First-principles data

crystal & space group & experiment & functional & cell volume per atom [A^3/atom] \\
\hline
ScFe$_{6}$Ga$_{6}$ & Immm & volume 13.99 Å³/atom (diffraction) & r2SCAN meta-GGA & 13.8 \\
La$_{2}$SnS$_{5}$ & Pbam & - & GGA-PBE & 22.9 \\
ReNF & P2$_{1}$/c & - & GGA-PBE & 11.6 \\
Rb2Ac2SeS3 & P3m1 & - & r2SCAN+rVV10 & 33.3 \\
Tl$_{5}$InTe$_{4}$ & P4/nbm & - & r2SCAN+rVV10 & 39.2 \\
Pb$_{2}$CdO$_{2}$Cl$_{2}$ & C2/m & - & HSE06 hybrid DFT & 22.9 \\
kesterite Cu$_{2}$ZnSnS$_{4}$ & - & volume 20.02 Å³/atom (293 K, diffraction) & r2SCAN+rVV10 & 19.6 \\
Sr$_{3}$Ir$_{2}$O$_{9}$ & C2 & - & r2SCAN+rVV10 & 12.5 \\
La$_{5}$Ru$_{2}$Tl & I4/mcm & - & GGA-PBE & 29.4 \\
Li$_{3}$TaTe$_{4}$ & P$\bar{4}$3m & - & r2SCAN meta-GGA & 36.6 \\
ScAlSi$_{2}$ & P$\bar{3}$m1 & - & r2SCAN meta-GGA & 17.8 \\
RbZnP & P6$_{3}$/mmc & - & GGA-PBE & 26.9 \\
KCrCl$_{2}$ & C2/m & - & r2SCAN+rVV10 & 26.1 \\
Ti$_{2}$SnB & R$\bar{3}$m & - & r2SCAN meta-GGA & 15.3 \\
BaSbO$_{3}$ & R$\bar{3}$ & - & r2SCAN meta-GGA & 15.3 \\
Zr$_{4}$PbBi & I4mm & - & r2SCAN meta-GGA & 23.7 \\
Sr4Fe3ZrO12 & P4/mbm & - & r2SCAN+U & 12.0 \\
Rb2LiAlF6 & Fm-3m & - & GGA-PBE & 13.9 \\
NbReO$_{6}$ & P1 & - & r2SCAN+U & 14.0 \\
BaCuAs & P$\bar{6}$m2 & - & r2SCAN meta-GGA & 25.1 \\
cinnabar (HgS) & - & volume 23.55 Å³/atom (diffraction) & r2SCAN+D4 & 24.4 \\
Ca$_{2}$BCN & Cm & - & r2SCAN+rVV10 & 14.2 \\
CaYCrO$_{4}$ & Cmc2$_{1}$ & - & r2SCAN+U & 12.0 \\
ScReOs$_{2}$B$_{2}$ & P$\bar{6}$2m & - & r2SCAN meta-GGA & 12.0 \\
Cs$_{2}$HgCoCl$_{6}$ & I4/mmm & - & r2SCAN+rVV10 & 27.1 \\
La$_{3}$Pt$_{4}$Si$_{4}$ & Immm & - & r2SCAN meta-GGA & 20.4 \\
CoFeReO$_{6}$ & P4$_{2}$nm & - & r2SCAN+U & 10.7 \\
LaOI & P4/nmm & volume 26.12 Å³/atom (diffraction) & vdW-DF-cx & 25.6 \\
LiOH·H$_{2}$O & Pm & LiH3O2 (C2/m): volume 7.59 Å³/atom (diffraction) & r2SCAN+D4 & 7.4 \\
Pb$_{2}$OF$_{2}$ & P4$_{2}$/nmc & volume 19.02 Å³/atom (diffraction) & GGA-PBE & 20.7 \\
LiGd2AuO6 & P21/c & - & GGA-PBE & 12.1 \\
Mn$_{2}$GaS$_{4}$ & Fd$\bar{3}$m & - & r2SCAN meta-GGA & 19.0 \\